Simulation summary

Formula  Symmetry  System  Functional  Remark  Result  experimental value
Zr2TaSi9C12  P31m  -  SevenNet-l3i5 (machine-learned potential)  -  volume 11.8 Å³ per atom  -
HgZn4Se3Te2  R3m  -  PET-OMAD-S (machine-learned potential)  without LO-TO splitting  top optical phonon 230 cm⁻¹  -
AlCoFe2  P4/mmm  -  MACE-MPA-0 (machine-learned potential)  doubtful: it relaxed to a cell whose proportions differ from the given one's by over 8%  bulk modulus 149 GPa  -
SrAuSi3  I4mm  -  revPBE  -  density of states within about 0.4 eV of the Fermi level 0.284 states/eV per atom  -
Si4GeSn3  Cm  Sb substituting for Ge, 1 in 4  SevenNet-l3i5 (machine-learned potential)  -  substitution energy 0.57 eV  -
B31 NiSi  -  -  PBE  -  volume 12.3 Å³ per atom  volume = 12.15 Å³/atom (diffraction)
SnCuAg2  Pmn21  -  SevenNet-0 (machine-learned potential)  -  shear modulus (Hill average) 11.98 GPa; Young's modulus (Hill average) 34.36 GPa  -
W2KRbO6  Fm-3m  -  LDA  doubtful: the cell and its end members may not have kept one structure  energy of mixing from KWO3 and RbWO3 in the Pm-3m structure 1.981 meV/atom  -
AlGaP2  R3m  neutral Al-on-Ga antisite (site 1 of 2), in-plane biaxial strain of -2.4%, (0001) orientation (pseudocubic {111}), 32-atom simulation cell, elemental phases as reference  PBE  doubtful: it includes the strain energy of another functional's geometry  defect formation energy -0.48 eV  -
Au2P3TeI2  Pm  -  PET-OMat-S (machine-learned potential)  -  energy of formation 0.04 eV per atom  -
GeSiO4  P21/c  (010)-oriented surface, 4.4 Å thick layer  HSE06@PBE  -  calculated band gap 4.81 eV  -
B2AsSb  R3m  (11-20)-oriented surface, 5.3 Å thick layer  PBEsol  -  work function 5.35 eV  -